{"formula": "cubic BAs", "case": "(110) surface plane, 16.9 Å film", "xc": "PBE0@PBE", "theoretical smallest valence-to-conduction band gap at the same k-point [eV]": 2.936, "experiment": "bulk BAs (zinc blende, F-43m): smallest direct gap = 4.12 eV (300 K, spectroscopic ellipsometry)"}
{"formula": "diamond-cubic Ge", "sg": "Fd-3m", "xc": "LDA", "average DOS within approximately ±0.4 eV of the Fermi level [states/eV per atom]": 0.033, "GH [GPa]": 47.59, "Young's modulus (Voigt–Reuss–Hill average) [GPa]": 115.9, "stiffness matrix element C11 [GPa]": 114.7, "stiffness matrix element C12 [GPa]": 45.45, "stiffness matrix element C44 [GPa]": 58.90, "experiment": "shear modulus = 53 GPa, Young's modulus = 132 GPa, C11 = 129.8 GPa (single crystal, 298 K), C12 = 48.23 GPa (single crystal, 298 K), C44 = 66.7 GPa (cubic, single crystal)"}
{"formula": "ordered Mg0.4Hg0.2Zn0.4Te", "sg": "No. 8", "case": "neutral native Mg interstitial (Mg_i), 30-atom cell, from the pure elements", "xc": "LDA", "remark": "doubtful: it includes the strain energy of another functional's geometry", "formation energy [eV]": 0.51}
{"formula": "ordered NaCl0.6Br0.4", "sg": "No. 12", "case": "(100) surface plane, 4.5 Å film", "xc": "BLYP", "remark": "doubtful: it includes the strain energy of another functional's geometry", "specific surface energy [J/m2]": 0.14}
{"formula": "Sc2InGaO6", "sg": "R3", "case": "Cd substituting for Ga, 1 in 4", "xc": "r²SCAN", "theoretical width of the largest electronic gap close to EF [eV]": 3.891, "theoretical gap between the highest occupied and lowest unoccupied levels [eV]": 0.000}
{"formula": "Ti3MoAl8", "sg": "Amm2", "case": "neutral C interstitial, 36-atom cell", "xc": "GGA-PBEsol", "average DOS within approximately ±0.4 eV of the Fermi level [states/eV per atom]": 0.552}
{"formula": "Ag2CuSn", "sg": "No. 31", "case": "(100) surface plane, 6.9 Å film", "xc": "GGA-PBE", "remark": "doubtful: it includes the strain energy of another functional's geometry", "specific surface energy [J/m2]": 0.62}
{"formula": "WSiC2", "sg": "No. 186", "case": "(10-10) surface plane, 10.8 Å film", "xc": "PET-MAD-S 1.6 (machine-learned potential)", "specific surface energy [J/m2]": 1.95}
{"formula": "NaLiTaNbS6", "sg": "R3", "xc": "MACE-MPA-0 (machine-learned potential)", "remark": "doubtful: the cell and its end members may not have kept one structure", "excess enthalpy over a mechanical mixture of R3 Li2TaNbS6 and R3 Na2TaNbS6 [meV/atom]": 7.994}
{"formula": "2H-SiC", "case": "(10-10) surface plane, 13.4 Å film, hydrogen-capped", "xc": "PBEsol+D3(BJ)", "E_vac − E_CBM [eV]": 2.42}
{"formula": "YSc2InN4", "sg": "No. 139", "case": "(100) surface plane, 4.6 Å film", "xc": "RPBE", "remark": "doubtful: it includes the strain energy of another functional's geometry", "specific surface energy [J/m2]": 0.69}
{"formula": "Au2Cu3", "sg": "No. 12", "xc": "PW91", "remark": "doubtful: it includes the strain energy of another functional's geometry", "heat of formation [eV per atom]": 0.01}
{"formula": "Sr4MgZnN4", "sg": "Cmmm", "case": "(100) surface, 5.4 Å film", "xc": "LDA", "remark": "doubtful: it includes the strain energy of another functional's geometry", "specific surface energy [J/m2]": 0.73}
{"formula": "Cd4S3Se", "sg": "P3m1", "case": "(11-20) surface, 6.4 Å film", "xc": "PET-OMAD-S (machine-learned potential)", "specific surface energy [J/m2]": 0.38}
{"formula": "Rb2KScH6", "sg": "No. 225", "xc": "GGA-PBE", "direction-averaged optical dielectric constant": 3.005}
{"formula": "ordered K0.5Na0.5Ta0.5Nb0.5O3", "sg": "No. 216", "xc": "GGA-PBE", "remark": "doubtful", "average electron effective mass [m_e]": 0.40}
{"formula": "ordered AlP0.5As0.5", "sg": "No. 160", "case": "(11-20) surface plane, 9.9 Å film", "xc": "HSEsol", "E_vac − E_CBM [eV]": 4.48}
{"formula": "Hf4AgCu", "sg": "No. 12", "case": "(100) surface plane, 5.7 Å film", "xc": "LDA", "average DOS within approximately ±0.2 eV of the Fermi level [states/eV per atom]": 2.302}
{"formula": "GaAl2P3", "sg": "No. 44", "case": "(010) surface plane, 11.6 Å film", "xc": "GGA-PBEsol", "mean nearest-neighbour (NN) spacing [angstrom]": 2.345, "vertical distance between the film's topmost and bottommost nuclei [angstrom]": 10.07, "closest atom–atom distance [angstrom]": 2.322}
{"formula": "TiSiC2", "sg": "P3m1", "xc": "HSE", "theoretical smallest valence-to-conduction band gap at the same k-point [eV]": 1.731}
{"formula": "MoPO5", "sg": "No. 85", "case": "neutral vacant P site (Va_P), 28-atom cell, from the pure elements", "xc": "GGA-PBEsol", "formation energy [eV]": 5.55}
{"formula": "ZrMo2O8", "sg": "No. 164", "case": "ultrathin sheet, 1 layer", "xc": "HSE06@PBE", "ionization potential [eV]": 9.99}
{"formula": "Hg3S2Te", "sg": "No. 156", "case": "(11-20) surface plane, 8.5 Å film", "xc": "LDA", "E_vac − E_CBM [eV]": 4.80}
{"formula": "c-In2O3", "case": "neutral H interstitial (H_i), 40-atom cell, In-rich", "xc": "SevenNet-0 (machine-learned potential)", "formation energy [eV]": 0.11}